DFT results

Formula, Space group, Case, Theory, Remark, Result, expt.
MnHgF6, R-3, "V_Mn[0] center, 32-atom host supercell", HSE06, -, computed width of the largest electronic gap close to E_F 1.866 eV; computed gap between the highest occupied and lowest unoccupied levels 0.000 eV; net magnetic moment of the simulation cell (spin only) 7 μ_B; maximum site-projected spin moment 2.853 μ_B, -
NaAsS2, Cc, "P_S center (4-fold site), 1 out of 16", SCAN, -, computed width of the largest electronic gap close to E_F 0.741 eV; computed gap between the highest occupied and lowest unoccupied levels 0.470 eV, undoped NaAsS2 (P21/c): band gap 2.23 eV
ZnCd2Mg3S6, P3m1, "Al_Zn center, 1 out of 4", HSE06, -, computed width of the largest electronic gap close to E_F 2.584 eV; computed gap between the highest occupied and lowest unoccupied levels 0.000 eV, -
CaAl2SiO6, Cc, "Cd substituting for Al (4-fold site), 1 in 8", MS0, -, computed width of the largest electronic gap close to E_F 3.578 eV; computed gap between the highest occupied and lowest unoccupied levels 0.715 eV, -
Bi2UO6, P-3m1, -, DD-RSH-CAM, -, computed width of the largest electronic gap close to E_F 3.512 eV; computed gap between the highest occupied and lowest unoccupied levels 3.512 eV, -
CsGaSe2, C2/c, "Bi substituting for Se, 1 in 16", r2SCAN, doubtful, computed width of the largest electronic gap close to E_F 1.341 eV, -
TiAg2MgS4, I-4, "Br_S center, 1 out of 16", HSE06, -, computed width of the largest electronic gap close to E_F 1.615 eV; computed gap between the highest occupied and lowest unoccupied levels 1.615 eV; net magnetic moment of the simulation cell (spin only) 1 μ_B; maximum site-projected spin moment 0.836 μ_B, -
PbK2SSe, P-1, "V_Se[0] center, 30-atom host supercell", AK13, -, computed width of the largest electronic gap close to E_F 1.176 eV; computed gap between the highest occupied and lowest unoccupied levels 0.628 eV, -
In8Au7AgHf8, P-4m2, two solute atoms far from each other, MS-B86bl, -, computed width of the largest electronic gap close to E_F 0.324 eV; computed gap between the highest occupied and lowest unoccupied levels 0.324 eV, -
ordered Hf0.75Zr0.25S1.5Se0.5, Pm, -, DD-RSH-CAM, -, computed width of the largest electronic gap close to E_F 1.627 eV; computed gap between the highest occupied and lowest unoccupied levels 1.627 eV, -
KHO, P21/c, "Cs_K center, 1 out of 24", HSE06, "doubtful: the cells may differ in a second way, such as a distortion that only some of them made, so their differences needn't come from the stated change", computed width of the largest electronic gap close to E_F 5.394 eV; computed gap between the highest occupied and lowest unoccupied levels 5.394 eV, -
h-yttrium indate, -, "Tl_In center, 1 out of 6", MN15-L, -, computed width of the largest electronic gap close to E_F 2.264 eV; computed gap between the highest occupied and lowest unoccupied levels 2.264 eV, "undoped YInO3 (P63cm): band gap 3.8 eV (powder, diffuse reflectance edge)"
Ba3WO6, C2/m, "Se substituting for O (3-fold site), 1 in 24", HSE06, -, computed width of the largest electronic gap close to E_F 3.543 eV; computed gap between the highest occupied and lowest unoccupied levels 3.543 eV, -
InMnVF6, P312, "neutral O interstitial, 27-atom cell", PBE0-1/3, -, computed width of the largest electronic gap close to E_F 2.062 eV; computed gap between the highest occupied and lowest unoccupied levels 1.219 eV; net magnetic moment of the simulation cell (spin only) 19 μ_B; maximum site-projected spin moment 4.661 μ_B, -
SbSeCl, -, "S_Se center in a sheet, 1 out of 10", HISS, -, computed width of the largest electronic gap close to E_F 2.143 eV; computed gap between the highest occupied and lowest unoccupied levels 2.143 eV, -
BaCoS2O8, C2/m, -, vdW-DF2, doubtful, computed width of the largest electronic gap close to E_F 0.940 eV, -
InTlRb2I4, P2/m, -, HSE06, -, computed width of the largest electronic gap close to E_F 3.382 eV; computed gap between the highest occupied and lowest unoccupied levels 3.382 eV, -
ordered Ga0.4Al0.6As0.2Sb0.8, P1, "Pb_Al center (site 2 of 3), 1 out of 12", HSE06, -, computed width of the largest electronic gap close to E_F 0.801 eV; computed gap between the highest occupied and lowest unoccupied levels 0.000 eV, -
Ga7Te10, R32, "In_Ga center (site 1 of 3), 1 out of 14", DD-r²SCANH, -, computed width of the largest electronic gap close to E_F 1.706 eV; computed gap between the highest occupied and lowest unoccupied levels 1.706 eV, -
potassium tantalum oxide, Pm-3m, "As_Ta center, As doping level: 25%", HSE06, -, computed width of the largest electronic gap close to E_F 3.395 eV; computed gap between the highest occupied and lowest unoccupied levels 3.395 eV, KTaO3 (Pm-3m): band gap 3.6 eV (n-type)
Ag3NaK2C6N6, P-31m, -, DD-RSH-CAM, -, computed width of the largest electronic gap close to E_F 5.930 eV; computed gap between the highest occupied and lowest unoccupied levels 5.930 eV, -
InSbSe, Cm, "Bi_Se center (site 2 of 2), 1 out of 12", PBEsol+D3(BJ), -, computed width of the largest electronic gap close to E_F 0.800 eV; computed gap between the highest occupied and lowest unoccupied levels 0.000 eV, -
SiN2, Pa-3, -, HSE06, -, computed width of the largest electronic gap close to E_F 6.869 eV; computed gap between the highest occupied and lowest unoccupied levels 6.869 eV, -
CdHg2S2Se, C2, "Cl substituting for Se, 1 in 4", MGGAC, -, computed width of the largest electronic gap close to E_F 0.900 eV; computed gap between the highest occupied and lowest unoccupied levels 0.000 eV, -